DFT results

Crystal & Space group & Case & Theory & Result \\
\hline
TaMn2Fe6 & Imm2 & (021) surface & r²SCAN & surface energy per unit area 2.4 J m-2 \\
cubic CoSe2 & Pa-3 & - & a Pourbaix diagram (r2SCAN, with tabulated energies of ions and oxides) & highest atomic fraction in aqueous or gaseous species (excluding O and H atoms) at pH 0 over the potential range −0.2 to 0.2 V 100 %; V(O-containing solid products)/V(parent) at maximum ΔG_pbx over −0.2 to 0.2 V, pH 0 0.00; maximum Pourbaix decomposition energy at pH 0 from −0.2 to 0.2 V 0.23 eV atom⁻¹ \\